| Compound | Symmetry | System | Functional | Remark | Calculated band gap E$_g$ [eV] | experiment |
|---|---|---|---|---|---|---|
| Ti$_2$Mg | Cmcm | - | HISS+SOC | - | 0.00 | - |
| cubic spinel germanium(IV) nitride | - | at 10 GPa | DFT-HSE06 | - | 3.59 | - |
| luzonite Cu$_3$AsS$_4$ | - | +2% uniaxial deformation along [100] | DFT-HSE06 | doubtful | 1.15 | unstrained Cu3AsS4 (I-42m): band gap = 1.2 eV |
| BaFeSO$_6$ | P312 | - | DFT-HSE06 | - | 3.11 | - |
| V$_5$RuSi$_2$ | P$\bar{4}$m2 | - | DFT-HSE06 | - | 0.00 | - |
| Zr$_3$GeO$_8$ | I$\bar{4}$2m | -1% equibiaxial strain in (110) | HSE12s | - | 5.94 | - |
| Pb$_2$SnSTe$_2$ | Imm2 | - | DFT-r2SCAN | - | 0.40 | - |
| Cd3SnS2Se2 | Cmmm | on the lattice of Pb3SnS2Se2 | DFT-r2SCAN | - | 0.00 | - |
| Mg$_3$Cd$_3$S$_4$Te$_2$ | P3m1 | - | MS0 | - | 1.01 | - |
| CdAu$_2$Sn | Pm | at the lattice parameters of MgAu$_2$Sn | DFT-HSE06 | - | 0.00 | - |
| Ta$_2$NbWS$_6$ | R3 | - | DFT-HSE06 | - | 0.00 | - |
| TiPdIn | P6$_3$/mmc | - | DFT-r2SCAN | - | 0.00 | - |
| Al8NP7 | P-4m2 | at 6 GPa | DFT-HSE06 | - | 1.52 | - |
| delafossite YCuO2 | R-3m | - | DFT-HSE06 | - | 3.95 | YCuO2 (phase not stated): optical gap = 3.5 eV |
| ordered Ti$_3$In$_{0.5}$Ga$_{0.5}$ | P$\bar{6}$m2 | - | DFT-HSE06 | - | 0.00 | - |
| Zr6PdSb | Pm-3 | - | WC | - | 0.00 | - |
| HfSn$_2$S$_6$ | R$\bar{3}$ | - | vdW-DF3-opt2 | - | 0.41 | - |
| RbNaMg2As2 | P4mm | - | vdW-DF2 | - | 0.50 | - |
| Zr$_2$N$_2$Te | P6$_3$/mmc | +2% equibiaxial strain in (0001) | MS-PBEl | - | 0.00 | - |
| Hf$_3$Si$_2$ | P4/mbm | -3% biaxial strain parallel to (110), zero out-of-plane strain | HSE03 | - | 0.00 | - |
| ordered ScP$_{0.5}$As$_{0.5}$ | R$\bar{3}$m | - | optB88-vdW | - | 0.00 | - |
| OsHBr$_6$ | C2/m | at 2 GPa | HSE06+D3(BJ) | - | 1.11 | - |
| caesium hexafluorobromate | R$\bar{3}$m | - | DD-RSH-CAM | - | 7.70 | - |
| sinoite (disilicon dinitride oxide) | - | -4.5% equibiaxial strain in (010) | DFT-r2SCAN | - | 6.33 | - |